First-principles data

* B3 AlAs: HSE06 calculated bandgap 2.1 eV; vs experimental value: band gap 2.2 eV (298 K)
* rock-salt BaTe (space group Fm-3m): GW (G0W0 from PBE) calculated bandgap 2.5 eV
* Ga₂AlPN₂ (space group I4̄m2, #119): PBEsol (remark: doubtful: the gap is so narrow that the bands may be crossed or inverted) calculated bandgap 0.1 eV
* NaCl-type SrS: r²SCANh calculated bandgap 3.4 eV; vs experimental value: band gap 4.3 eV (rock salt, indirect)
* zinc-blende GaSb (space group F-43m), at 2 GPa: PBE calculated bandgap 0.0 eV; vs experimental value: GaSb (zincblende, F-43m) at ambient pressure: band gap 0.81 eV (4 K)
* Sc₂GaN₃ (space group I4/mmm, #139): GW (G0W0 from PBE) calculated bandgap 1.3 eV
* sphalerite (ZnS), (001)-plane biaxial strain: -1.2%: LDA calculated bandgap 2.1 eV; vs experimental value: ZnS (sphalerite, F-43m): band gap 3.8 eV (p-type)
* stishovite (SiO2) (space group P42/mnm): PW91 calculated bandgap 5.4 eV; vs experimental value: optical gap 8.75 eV (single crystal, 290 K, optical absorption threshold)
* Al3PAs2 (space group P3m1), +2% biaxial strain in the (10-10) plane: HSE06+D3(BJ) calculated bandgap 1.9 eV
* D022-TiGa₃ (space group I4/mmm, #139): LAK calculated bandgap 0.0 eV; vs experimental value: band gap 0 eV (tetragonal, a metal, no gap)
* BN (space group F-43m), +1% biaxial strain in the (001) plane, other dimensions held: PBE+D3(BJ) calculated bandgap 4.3 eV; vs experimental value: unstrained BN (cubic, F-43m): band gap 6.1 eV
* wurtzite GaN (space group P63mc), -2% biaxial strain in the (0001) plane: GW (G0W0 from PBEsol) calculated bandgap 3.2 eV; vs experimental value: unstrained GaN (wurtzite, P63mc): band gap 3.4 eV (at Γ)
* zinc-blende BP (space group F4̄3m, #216), (111)-plane biaxial strain: -4.5%: GW (G0W0 from PBEsol) calculated bandgap 1.3 eV; vs experimental value: unstrained BP (zinc blende, F-43m): band gap 2.0 eV
* fluorite-type LuH₂, at p = 4 GPa: PBEsol calculated bandgap 0.0 eV; vs experimental value: LuH2 (cubic fluorite, Fm-3m) at ambient pressure: band gap 0 eV (metallic, no gap)
* zinc-blende ZnTe: PBE calculated bandgap 1.1 eV; vs experimental value: band gap 2.39 eV (2 K)
* ScCuS₂ (space group P3m1, #156): PBEsol calculated bandgap 0.8 eV; vs experimental value: band gap 2.05 eV (powder, diffuse reflection spectroscopy)